First-principles data

crystal & symmetry & theory & volume [Å³/atom] & experimental value \\
\hline
LiBeSb & F-43m, No. 216 & MS0 & 17.9 & LiBeSb (P63mc): volume 16.78 Å³/atom (diffraction) \\